DFT results

We ran r2SCAN+rVV10 on Ag2In2TeSe3 (space group C2, monoclinic) and found that its formation enthalpy is -0.45 eV per atom. We ran B3LYP on Ca(N3)2 (calcium azide) (space group Fddd, orthorhombic) and found that its formation enthalpy is -0.03 eV per atom. Experiment gives it a formation enthalpy of 3.5 kcal/mol (298 K). When Pd2In3 intermetallic (space group P-3m1, trigonal) is calculated with r2SCAN+rVV10, the formation enthalpy is -0.56 eV per atom. Experiment gives Pd2In3 (P-3m1) a formation enthalpy of -276.1 kJ/mol (powder, 320 K, tin solution calorimetry). When α-PbO2 (space group Pbcn) is calculated with r²SCAN, the formation enthalpy is -0.96 eV per atom. When it is measured, the formation enthalpy is -63.2 kcal/mol (α, 298 K). When Bi4SeS2 (space group R-3m, rhombohedral) is calculated with r2SCAN+D4, the formation enthalpy is -0.28 eV per atom. When ScRhGe (scandium rhodium germanide) (space group P-62m, hexagonal) is calculated with r²SCAN, the formation enthalpy is -1.06 eV per atom. When Zn2GeTe4 (space group I-4, tetragonal) is calculated with r2SCAN+rVV10, the formation enthalpy is -0.31 eV per atom. We ran r²SCAN on Ge3Te4 (space group Cmmm, orthorhombic) and found that its formation enthalpy is 0.04 eV per atom. When Mg2B (magnesium boride) (space group Fm-3m, cubic) is calculated with r²SCAN, the formation enthalpy is 0.33 eV per atom. We ran r²SCAN on Gd2Fe17C3 (gadolinium iron carbide) (space group R-3m, rhombohedral) and found that its formation enthalpy is -0.05 eV per atom. When Ga2TeS2 (space group I41md) is calculated with rev-vdW-DF2, the formation enthalpy is -0.58 eV per atom. We ran r²SCAN on Sr2AlGe3 (strontium aluminum germanide) (space group Pnma, orthorhombic) and found that its formation enthalpy is -0.58 eV per atom. When LaHTe (space group P-6m2, hexagonal) is calculated with r²SCAN, the formation enthalpy is -1.49 eV per atom. When ScCuSi (scandium copper silicide) (space group Pnma, orthorhombic) is calculated with r²SCAN, the formation enthalpy is -0.69 eV per atom. When Y2SiP (space group Cmcm, orthorhombic) is calculated with r²SCAN, the formation enthalpy is -1.37 eV per atom. We ran r2SCAN+rVV10 on ScGaO3 (scandium gallium oxide) (space group Pna2_1, orthorhombic) and found that its formation enthalpy is -3.01 eV per atom. When MgBeSi2As4 (space group I-4, tetragonal) is calculated with HSE06, the formation enthalpy is -0.29 eV per atom. We ran r2SCANh on LaCrSbO6 (space group Cc) and found that its formation enthalpy is -2.44 eV per atom. We ran r²SCAN on Ti3Sb (space group I4/mcm) and found that its formation enthalpy is -0.37 eV per atom. When AgMg2AlTe4 (silver magnesium aluminum telluride) (space group I-4, tetragonal) is calculated with HSE06, the formation enthalpy is -0.76 eV per atom. When HgPo (mercury polonide) (space group Fm-3m, cubic) is calculated with r²SCAN, the formation enthalpy is 0.02 eV per atom. When La2Ga2Se (lanthanum gallium selenide) (space group R-3m, rhombohedral) is calculated with r2SCAN+rVV10, the formation enthalpy is -1.45 eV per atom. We ran r²SCAN on Ni2Ir intermetallic (space group Cmcm, orthorhombic) and found that its formation enthalpy is 0.03 eV per atom. When Hf4CuSi3 (hafnium copper silicide) (space group Pmm2, orthorhombic) is calculated with r²SCAN, the formation enthalpy is -0.72 eV per atom. When ordered Cd0.8Zn0.2O (space group Cmc2_1, orthorhombic) is calculated with HSE06, the formation enthalpy is -1.12 eV per atom. We ran GGA-PBEsol on HfSi2O6 (space group C2/c) and found that its formation enthalpy is -3.06 eV per atom. When BiRhTe (bismuth rhodium telluride) (space group P2_13, cubic) is calculated with r2SCAN+rVV10, the formation enthalpy is -0.44 eV per atom. We ran r2SCAN0 on titanite-type CaAlSiO4F and found that its formation enthalpy is -3.51 eV per atom. Experiment gives CaAlSiO4F (C2/c) a formation enthalpy of -2733 kJ/mol (298.15 K, thermodynamic retrieval using the calorimetric entropy). We ran r2SCAN+U on V2O3 (vanadium sesquioxide) (space group Ibca, orthorhombic) and found that its formation enthalpy is -2.52 eV per atom. As measured, V2O3 (R-3c) has a formation enthalpy of -296 kcal/mol (298 K). We ran r2SCAN+rVV10 on 1T-PtS2 (space group P-3m1) and found that its formation enthalpy is -0.44 eV per atom. Experimentally, it has a formation enthalpy of -108.8 kJ/mol. When Ca3MgSe4 (calcium magnesium selenide) (space group Pm-3m, cubic) is calculated with r2SCAN+rVV10, the formation enthalpy is -2.08 eV per atom. We ran r2SCAN+rVV10 on BaAs (barium arsenide) (space group P-62m, hexagonal) and found that its formation enthalpy is -1.30 eV per atom.